Computed values

- Au3Zn in Pm-3m: r2SCAN meta-GGA shear modulus 17 GPa, Young's modulus 49 GPa
- niobium nickel boride NbNiB₂ in Pnma: a learned potential, on a structure that the potential relaxed and DFT didn't volume by a learned potential, on a structure that it relaxed and DFT didn't 9.93 Å³ per atom, formation energy by a learned potential, on a structure that it relaxed and DFT didn't -0.398 eV per atom, energy above rivals by a learned potential, on a structure that it relaxed and DFT didn't 246 meV per atom
- manganese molybdenum oxide MnMo₂O₆ in P4₂/mnm: r²SCAN+U density 5.54 g/cm³, energy above competing phases 31 meV/atom, states at Fermi level 0.05 per eV per atom
- Sr₃Fe₂O₄Cl₂ in I4/mmm: r²SCAN linear response magnon bandwidth by linear response 93 meV, Curie-Weiss temperature by linear response -582 K, magnon speed by linear response 34.6 km/s
- lithium technetium oxide Li₅TcO₆ in C2/m: r2SCAN meta-GGA density 3.75 g/cm³, energy above competing phases -86 meV/atom, cohesive energy 4.59 eV/atom
- copper magnesium bromide Cu₃MgBr₅ in P1: r²SCAN+rVV10 energy of formation -0.73 eV per atom
- lithium gold oxide Li₃AuO₃ in P4₂/mnm: HSEsol volume 10.3 Å³ per atom [expt.: volume = 10.60 Å³/atom (diffraction)]
- yttrium aluminum telluride YAlTe₃ in R3m: DD-r²SCANH with spin-orbit coupling calculated band gap 1.16 eV